First-principles data

Task: estimate the MACE-MPA-0 (machine-learned potential) result for L12 LuAl3 (space group Pm-3m).
Answer: bulk modulus K 80 GPa

Task: estimate the r²SCAN result for Mg2 O3 Zn1 (space group #164) (ε_[0001] = -2.4%, uniaxial).
Answer: static dielectric constant ε0 12.8

Task: estimate the PW91 result for Al2 Cu1 Rh1 (space group #12).
Answer: near-Fermi-level density of states (DOS, window half-width ≈ 0.2 eV) 0.358 states/eV per atom and average Fermi velocity 6.966 10⁵ m/s

Task: estimate the GLLB-SC result for Hf1 O2 (space group #12) (biaxially strained by -1.6% in the (100) plane) (remark: doubtful).
Answer: directionally averaged hole effective mass (harmonic mean) 4.296 mₑ

Task: estimate the GGA-PBEsol result for O5 Ta1 V1 (space group #107).
Answer: ρ 4.365 g/cc, average nearest-neighbor distance ⟨dNN⟩ 1.797 angstrom, lattice constant a 5.091 angstrom, c lattice constant 9.157 angstrom and mean distance between the vanadium site and the 5 closest atoms 1.790 angstrom

Task: estimate the PET-OMat-S (machine-learned potential) result for ordered GaP0.6As0.4 (space group #160).
Answer: cell volume per atom 22.0 Å³ per atom

Task: estimate the PBE+D3(BJ) result for Mo1 S3 Te1 W1 (space group #156) (biaxially strained by +1.5% in the (0001) plane).
Answer: elastic strain energy 6.218 meV/atom and mean biaxial stress (tension positive) 3.458 GPa

Task: estimate the PET-OMAD-S (machine-learned potential) result for C1 Hf1 Mo1 (space group #156).
Answer: bulk modulus K 204 GPa

In experiments on GaAlO3 (alloy, R-3c), the band gap is 6.45 eV (film, XPS energy-loss onset).
Task: estimate the HSE06@PBE result for GaAlO3 (space group P21) (-0.75% uniaxial strain along [100]).
Answer: calculated Eg (direct) 5.200 eV

Task: estimate the GGA-PBE result for RhPtPb4 (space group I422) (+4.5% shear strain between [001] and [110]).
Answer: near-Fermi-level density of states (DOS, window half-width ≈ 0.2 eV) 0.575 states/eV per atom, elastic strain energy 2.480 meV/atom and τ 0.782 GPa

Task: estimate the PET-OMat-S+D3(BJ) (machine-learned potential) result for Mg2SnSiN4 (space group I-4) (+3% biaxial strain in the (001) plane).
Answer: cell volume per atom 12.4 Å³ per atom

Task: estimate the SevenNet-0 (machine-learned potential) result for Co4 Hf1 Ni4 Zr1 (space group #65).
Answer: lowest ω_opt(Γ) (< 0 if imaginary) -60.90 cm-1